| formula | symmetry | case | method | remark | cell volume per atom [Å³ per atom] | lab value |
|---|---|---|---|---|---|---|
| As3In4Sb | P-43m | - | SevenNet-l3i5 (machine-learned potential) | - | 31 | - |
| chalcopyrite-type ZGP | - | +1% uniaxial strain along [001] | WC | - | 20 | unstrained ZnGeP2 (I-42d): volume 20.05 Å³/atom (diffraction) |
| Ag4Fe3Pd3Pt2 | P2/m | - | PBEsol | not the ground state | 15 | - |
| bcc titanium | - | - | PBE | - | 17 | volume 17.68 Å³/atom (298 K, diffraction) |
| HfO2 (hafnia) | P4_2/nmc | +1.5% uniaxial strain along [001] | PET-OMAD-S (machine-learned potential) | - | 11 | unstrained HfO2 (P21/c): volume 11.53 Å³/atom (diffraction) |
| AuIn | Pm-3m | - | PET-OMat-S (machine-learned potential) | - | 22 | - |
| Hg2CuTi-type CoSiTi2 | - | - | RPBE | - | 14 | - |
| FeGa8Gd2Li2 | I4/mmm | - | PBE+U | - | 18 | - |
| PdNi3Ge2Si2 | Pm | at 3 GPa | PBE | - | 13 | - |
| CuS2 | Pnnm | +0.5% uniaxial strain along [100] | PET-OMat-S (machine-learned potential) | - | 17 | unstrained CuS2 (P21): volume 15.50 Å³/atom (293 K, diffraction) |
| Al3Pt2 | P-3m1 | - | MACE-MPA-0 (machine-learned potential) | - | 16 | - |
| CdMg3SSe3 | R3m | - | LDA | - | 25 | - |